Computed values

Q: What does MACE-MPA-0 (machine-learned potential) give for IrGe [P2_13, cubic] (remark: without LO-TO splitting)?
A: The ω_max(Γ) is 194 cm^-1.

Task: estimate the PBEsol result for Cu2AlGaSSe3 [P1, triclinic] (remark: without LO-TO splitting).
Answer: ω_max(Γ) 405 cm^-1

Q: What does PET-OMAD-S (machine-learned potential) give for HgInGa4Se8 [P-42m, tetragonal] (remark: without LO-TO splitting)?
A: The ω_max(Γ) is 259 cm^-1.

Task: estimate the PET-OMAD-S (machine-learned potential) result for Au2In2Sb [P3m1, trigonal] (remark: without LO-TO splitting).
Answer: ω_max(Γ) 144 cm^-1

Task: estimate the PET-OMat-S (machine-learned potential) result for TlCuGa2Te4 [I-42m, tetragonal] (remark: without LO-TO splitting).
Answer: ω_max(Γ) 166 cm^-1

Q: What does PBEsol give for ScAgCuAl [F-43m] (remark: without LO-TO splitting)?
A: The ω_max(Γ) is 260 cm^-1.

Task: estimate the LDA result for a sheet of TiSSe (remark: without LO-TO splitting).
Answer: ω_max(Γ) 376 cm^-1

Q: What does PET-OMat-S (machine-learned potential) give for CaRhFeAsP [Imm2, orthorhombic] (remark: without LO-TO splitting)?
A: The ω_max(Γ) is 377 cm^-1.

Task: estimate the PET-OMAD-S (machine-learned potential) result for Al4N2AsSb [Pmm2, orthorhombic] (remark: without LO-TO splitting).
Answer: ω_max(Γ) 671 cm^-1

Q: What does MACE-MPA-0 (machine-learned potential) give for CeYAu4In2 [P4/mmm] (remark: without LO-TO splitting)?
A: The ω_max(Γ) is 128 cm^-1.

Task: estimate the GFN1-xTB (tight binding) result for HfTi3C2N2 [Pmmm, orthorhombic] (remark: without LO-TO splitting).
Answer: ω_max(Γ) 609 cm^-1

Task: estimate the MACE-MPA-0+D3(BJ) (machine-learned potential) result for NaMgSbCl6 [P312, trigonal] (remark: without LO-TO splitting).
Answer: ω_max(Γ) 275 cm^-1

Q: What does PET-OMAD-S (machine-learned potential) give for KIn6 [Pm-3m, cubic] (remark: without LO-TO splitting)?
A: The ω_max(Γ) is 243 cm^-1.

Task: estimate the PET-OMat-S (machine-learned potential) result for SrSiNbVO8 [P3] (remark: without LO-TO splitting).
Answer: ω_max(Γ) 1010 cm^-1

Q: What does PET-OMat-S (machine-learned potential) give for VCo3 [I4/mmm, tetragonal] (remark: without LO-TO splitting)?
A: The ω_max(Γ) is 252 cm^-1.

Task: estimate the SevenNet-0+D3(BJ) (machine-learned potential) result for LiHg2TlS4 [I-42m, tetragonal] (remark: without LO-TO splitting).
Answer: ω_max(Γ) 358 cm^-1

Task: estimate the HSE06 result for MoPd7 [I4/mmm] (remark: without LO-TO splitting).
Answer: ω_max(Γ) 221 cm^-1

Q: What does r2SCAN+D3(BJ) give for C10H9NO2 [P2_1, monoclinic] (remark: without LO-TO splitting)?
A: The ω_max(Γ) is 3205 cm^-1.

Q: What does HSE06 give for V2Al [I4/mmm, tetragonal] (remark: without LO-TO splitting)?
A: The ω_max(Γ) is 355 cm^-1.

Q: What does HSE06 give for HfRh4Zn2Si [P4/mmm, tetragonal] (remark: without LO-TO splitting)?
A: The ω_max(Γ) is 295 cm^-1.

Q: What does PET-MAD-S 1.6+D3(BJ) (machine-learned potential) give for C4H4BI3N2 [P-1] (remark: without LO-TO splitting)?
A: The ω_max(Γ) is 3225 cm^-1.

Q: What does SevenNet-0 (machine-learned potential) give for Ni12SnSi3 [P4/mmm] (remark: without LO-TO splitting)?
A: The ω_max(Γ) is 281 cm^-1.

Q: What does PET-OMAD-S (machine-learned potential) give for B4P3Bi [I-42m, tetragonal] (remark: without LO-TO splitting)?
A: The ω_max(Γ) is 769 cm^-1.

Task: estimate the PET-OMAD-S (machine-learned potential) result for zinc-blende gallium(III) antimonide ((001)-plane biaxial strain: -0.8%) (remark: without LO-TO splitting).
Answer: ω_max(Γ) 218 cm^-1
Measurements on GaSb (F-43m) find a highest zone-centre phonon of 226 cm⁻¹ (by Raman scattering, on a bulk sample).

Task: estimate the PBEsol result for CoPdSi2 [P4mm] (remark: without LO-TO splitting).
Answer: ω_max(Γ) 388 cm^-1

Task: estimate the r2SCAN+D3(BJ) result for C4F12O5Sb2 [C2/c] (remark: without LO-TO splitting).
Answer: ω_max(Γ) 1662 cm^-1

Q: What does MACE-MPA-0 (machine-learned potential) give for Cr4CN [I-4m2, tetragonal] (remark: without LO-TO splitting)?
A: The ω_max(Γ) is 579 cm^-1.

Task: estimate the PET-OMAD-S (machine-learned potential) result for In4Al3As4Sb3 [R3m] (remark: without LO-TO splitting).
Answer: ω_max(Γ) 350 cm^-1

Task: estimate the PBEsol result for Ti5Co2 [C2/c] (remark: without LO-TO splitting).
Answer: ω_max(Γ) 349 cm^-1

Task: estimate the MACE-MPA-0 (machine-learned potential) result for CaScIrPt [Amm2] (remark: doubtful: it relaxed to a cell whose proportions differ from the given one's by over 8%; without LO-TO splitting).
Answer: ω_max(Γ) 216 cm^-1

Q: What does PBEsol give for UCr2 [Imma, orthorhombic] (remark: without LO-TO splitting)?
A: The ω_max(Γ) is 372 cm^-1.

Task: estimate the MACE-MPA-0 (machine-learned potential) result for Pd6AuCu [P4/mmm, tetragonal] (remark: without LO-TO splitting).
Answer: ω_max(Γ) 198 cm^-1